Q: What does SCAN give for SnCdS$_{2}$ (space group P4mm) (remark: doubtful)?
A: The N(E) within ~0.2 eV of E$_{F}$ is 0.065 states/eV per atom.

In the lab, unstrained Mg2CaSb2 (P-3m1) shows a longitudinal speed of sound of 4.33 km/s (polycrystal) and a transverse speed of sound of 2.716 km/s (polycrystal).
Task: estimate the r²SCAN+D4 result for Mg$_{2}$CaSb$_{2}$ (space group P-3m1) (using the CaMg$_{2}$Bi$_{2}$ cell parameters).
Answer: second-order elastic constant C$_{13}$ 14.93 GPa, second-order elastic constant C$_{33}$ 65.20 GPa, second-order elastic constant C$_{44}$ 26.06 GPa, Poisson's ratio (Voigt–Reuss–Hill average) 0.197, polycrystalline longitudinal sound velocity 4.367 km s⁻¹ and transverse elastic wave velocity in the polycrystal 2.682 km s⁻¹